DFT results

| crystal | space group | system | measured | functional | result |
|---|---|---|---|---|---|
| K2AlH5 | P4/mmm, #123 | - | - | GW (G₀W₀@HSE06) | theoretical minimum vertical band gap 5.494 eV |
| NaBiSeTe | R3m, #160 | - | - | GGA-PBEsol | theoretical minimum vertical band gap 1.332 eV |
| Ba2Cd2O2SeTe | P3m1 | on the lattice of Ba2Zn2O2SeTe | - | r²SCAN | theoretical minimum vertical band gap 1.487 eV |
| Al2SiTe | I-42d | +1.5% shear strain between [001] and [100] | - | HSE06 | theoretical minimum vertical band gap 1.572 eV; strain energy Es 0.759 meV per atom; stress in shear 0.616 GPa |
| GaAl2As2Sb | Imm2, #44 | (010) in-plane biaxial strain of +2.4% | - | ωB97X | theoretical minimum vertical band gap 5.591 eV |
| Ba2AlNbO6 | Fm-3m, #225 | uniaxial [111] strain of +3% | - | GGA-PBEsol | theoretical minimum vertical band gap 2.968 eV |
| AlO | Immm, #71 | - | - | r²SCAN | theoretical minimum vertical band gap 2.511 eV |
| KNaMgTe2 | I-4m2, #119 | - | - | vdW-DF3-opt1 | theoretical minimum vertical band gap 1.850 eV |
| BaLuCuSe3 | Cmcm, #63 | - | - | SG4 | theoretical minimum vertical band gap 1.079 eV |
| Ca6SnO8 | Fm-3m, #225 | - | - | LC-ωPBE | theoretical minimum vertical band gap 10.28 eV |
| YTaN2O | Pmc2_1, #26 | - | YTaN2O (alloy, Pnma): band gap 2.1 eV (diffuse reflectance) | HSE06 | theoretical minimum vertical band gap 3.063 eV |
| Li2ClI | I-42d, #122 | (001) in-plane biaxial strain of +3% | - | GGA-PBEsol | theoretical minimum vertical band gap 4.324 eV |
| LaBrI2 | Cmcm | +1.5% biaxial strain in the (010) plane | - | optB88-vdW | theoretical minimum vertical band gap 2.514 eV |
| SnSiS4 | I-4, #82 | - | - | HSE06 | theoretical minimum vertical band gap 3.607 eV; harmonic average of the effective mass of holes over crystal directions 0.944 m_0 |
| Ga2GeSe | I-42d, #122 | external pressure of 6 GPa | - | revM06 | theoretical minimum vertical band gap 3.168 eV |
| ScGa2N3 | Immm, #71 | - | - | r²SCANh | theoretical minimum vertical band gap 2.990 eV |